Calculated properties

titanium(II) selenide (P6$_3$/mmc)
functional: HISS
volume: 16.5 Å³/atom
experiment: volume 17.06 Å³/atom (diffraction)

AlGaNP (P3m1), ε_[11$\bar{2}$0] = -0.75%, uniaxial
functional: r2SCAN meta-GGA
volume: 15.1 Å³/atom

barium fluorogermanate (Fm$\bar{3}$m)
functional: r2SCAN meta-GGA
volume: 21.1 Å³/atom
experiment: BaGeF6 (R-3m): volume 13.63 Å³/atom (diffraction)

IrRuW$_2$ (I4/mmm)
functional: vdW-DF3-opt1
volume: 14.8 Å³/atom